Simulation summary

crystal; symmetry; system; method; remark; result; experiment
cubic F₆KMoNi; F-43m, No. 216; -; DFT-r2SCAN; -; E_form -2.59 eV/atom; -
tetragonal CrI₂; I4₁/amd, No. 141; -; r²SCAN+rVV10; -; "mass per unit volume 5.13 g/cm³; energy relative to the most stable decomposition products -17 meV per atom; atomization energy per atom 2.81 eV/atom"; CrI2 (phase not stated): density = 5.2 g/cm³, cohesive energy = 2.65 eV per atom (heats of formation)
RbLi2AuSi4; Pmmn; -; r²SCAN+rVV10; -; "mass per unit volume 3.80 g/cm³; atomization energy per atom 3.53 eV/atom"; -
monoclinic CdClO₂Tl; C2/m, No. 12; -; DFT-HSE06; -; "computed smallest valence-to-conduction band separation at the same k-point 1.79 eV; energy relative to the most stable decomposition products 46 meV per atom"; -
tetragonal AsFeMn; P4/nmm, No. 129; -; DFT-r2SCAN; -; "max. atomic moment 3.95 μ_B; absolute DOS spin polarization at E_F 0.0 %"; ordered moment = 3.6 μB (tetragonal, for Mn, 290 K)
orthorhombic Co₂Ge₃Y₃; Cmcm, No. 63; -; DFT-r2SCAN; -; "mass per unit volume 6.54 g/cm³; energy relative to the most stable decomposition products 6 meV per atom; atomization energy per atom 4.91 eV/atom; total DOS at the Fermi energy 0.32 per eV per atom"; -
tetragonal Bi₂CdEu; I4/mmm, No. 139; -; DFT-r2SCAN; -; "mass per unit volume 9.41 g/cm³; energy relative to the most stable decomposition products -11 meV per atom; atomization energy per atom 2.54 eV/atom; total DOS at the Fermi energy 0.40 per eV per atom"; -
tetragonal Li₃O₄Ru; P4₁22, No. 91; -; DFT-r2SCAN; -; volume per atom 8.9 Å³ per atom; Li3O4Ru (P2/c): volume = 8.96 Å³/atom (293 K, diffraction)
hexagonal B₂GdRe₃; P6/mmm, No. 191; -; DFT-r2SCAN; -; E_form -0.18 eV/atom; -
monoclinic Fe₂GaH₄MnO₈; P2₁, No. 4; -; DFT-r2SCAN; -; "max. atomic moment 3.81 μ_B; μ_0M_s 0.00 T; energetic preference for ferromagnetism over the lowest-lying alternative ordering -191 meV per magnetic atom"; -
rhombohedral LuO₄Pa; R-3m, No. 166; -; DFT-r2SCAN; -; E_form -3.97 eV/atom; -
Li5Ta3S10; C2/m; -; DFT-r2SCAN; -; magnetic moment per atom 0.00 μ_B/atom; -
FeRuF6; R-3; -; r²SCAN+rVV10; -; "max. atomic moment 3.89 μ_B; μ_0M_s 0.00 T; energetic preference for ferromagnetism over the lowest-lying alternative ordering -10.3 meV per magnetic atom"; -
Cs2CuVS4; Fddd; gap: HSE06, wavelength: 589, thickness: 500; r²SCAN+rVV10 with independent particles and HSE06's gap; -; independent-particle electronic dielectric constant 4.90; -
hexagonal La₃Sb₅Zr; P6₃/mcm, No. 193; -; DFT (LDA); -; E_form -1.12 eV/atom; -
rhombohedral PuCm₂O₅; R-3m, No. 166; -; DFT-PBEsol; the magnetic order is undecided; "max. atomic moment 6.15 μ_B; μ_0M_s 0.00 T; absolute DOS spin polarization at E_F 0.0 %; energetic preference for ferromagnetism over the lowest-lying alternative ordering -20 meV per magnetic atom"; -